Computed values

Compound & Space group & Method & Remark & Highest-frequency Γ mode without LO–TO splitting [1/cm] & measured \\
\hline
SiGe & P3m1 & B3LYP & without LO-TO splitting & 410 & Si0.5Ge0.5 (diamond-type random alloy, Fd-3m): highest zone-centre phonon = 490 cm⁻¹ (film, 300 K, Raman scattering) \\